First-principles data

When Ge3C (P-4m2) is calculated with GFN1-xTB (tight binding) (remark: without LO-TO splitting), the maximum zone-center phonon frequency (no LO-TO splitting) is 442 cm^-1. When ZnGeN2 (zinc germanium dinitride) (Ima2) is calculated with PET-OMat-S (machine-learned potential) (remark: without LO-TO splitting), the maximum zone-center phonon frequency (no LO-TO splitting) is 826 cm^-1. In experiments on ZnGeN2 (Pna21), the highest zone-centre phonon is 785.9 cm⁻¹ (single crystal, polarized micro-Raman).